Benchmark for CrSiTe3 (R-3)

Direct gap: measured: 1.2 eV (smallest direct gap) | calculated: r2SCAN+rVV10 0.96 eV; HSE06 1.28 eV; r2SCAN 0.99 eV
Band gap: measured: 0.4 eV (layered rhombohedral R-3, single crystal, 300 K, UV-visible absorption) | calculated: PBE 0.24 eV; mBJ 0.96 eV; r2SCAN+rVV10 0.66 eV; HSE06 0.92 eV; HSE06+D3(BJ) 0.69 eV; optPBE-vdW 0.55 eV; r2SCAN 0.68 eV; vdW-DF-cx 0.40 eV; PBE0 1.51 eV; r2SCAN+D3(BJ) 0.61 eV; r2SCANh 1.04 eV; rSCAN 0.58 eV; LDA 0.37 eV; PBE+D3(BJ) 0.22 eV
Lattice constant c: measured: 20.665 Å (hexagonal); 20.67 Å (rhombohedral layered, hexagonal setting, X-ray diffraction); 20.671 Å (layered rhombohedral, hexagonal setting, powder XRD) | calculated: PBE+D3(BJ) 19.83 Å; rVV10 20.69 Å; r2SCAN+D3(BJ) 20.78 Å; r2SCAN+rVV10 20.91 Å; rev-vdW-DF2 20.41 Å